Benchmark for ScNiGa2 (Cmcm)

Volume: calculated: DFT (PBE) 15.73 Å³/atom; r2SCAN+rVV10 15.14 Å³/atom; r2SCAN meta-GGA 15.29 Å³/atom; PET-OMat-S (machine-learned potential) 15.73 Å³/atom; SevenNet-l3i5 (machine-learned potential) 15.67 Å³/atom; HISS 15.2 Å³/atom; HSE06 hybrid DFT 15.41 Å³/atom; DFT (PBEsol) 15.04 Å³/atom | lab: 15.59 Å³/atom (diffraction)